Computed values

Formula; Space group; System; Functional; Cell volume per atom [Å3/atom]; measured
ThCr2Ge2; I4/mmm; at 7.5 GPa; MACE-MPA-0 (machine-learned potential); 17.2; -
Ti₂CrPt₉; P4/mmm, tetragonal; ε_biax = -1% in the (110) plane; DFT-PBEsol; 14.5; -
AuAlSe₂; R3m, rhombohedral; -; vdW-DF-cx; 25.7; -
Ir7Ni3; C2/m; -; SevenNet-0 (machine-learned potential); 13.5; -
LaCu₂BiO₂Se₂; Cmm2, orthorhombic; -; DFT-r2SCAN; 17.8; -
Au₃InSb₂; Cmcm, orthorhombic; -1% strain applied along the [100] axis; DFT-PBEsol; 22.7; -
CS2; Pnma; at 2 GPa; vdW-DF3-opt2; 21.1; -
ordered Hf₀.₅Zr₀.₅Ni₂; P3̄m1, trigonal; -; DFT-PBEsol; 13.4; -
1T-PdSe2; P-3m1; +1.2% uniaxial strain along [0001]; DFT-PBEsol; 19.3; unstrained PdSe2 (Pbca): volume 21.20 Å³/atom (diffraction)
ordered Cs₁.₅Rb₀.₅O; P4̄m2, tetragonal; -; SevenNet-l3i5 (machine-learned potential); 31.0; -
Zr₃O; R3̄c, rhombohedral; -; PET-OMat-S (machine-learned potential); 18.0; volume 17.83 Å³/atom (diffraction)
W2S3; P21/m; -0.5% biaxial strain in the (001) plane; DFT-r2SCAN; 16.6; -
C4H5IN2O; P-1; -; r²SCAN+D3(BJ)-ATM; 12.0; volume 12.42 Å³/atom (296 K, diffraction)
Ti₄AgAl₅; P4/mmm, tetragonal; -; EAM (force field); 17.4; -
SrCuTeF; P4/nmm; -; SevenNet-0 (machine-learned potential); 21.2; -
Ni₅AlSe₂; I4/mmm, tetragonal; ε_biax = +2.25% in the (001) plane; DFT (LDA); 13.9; -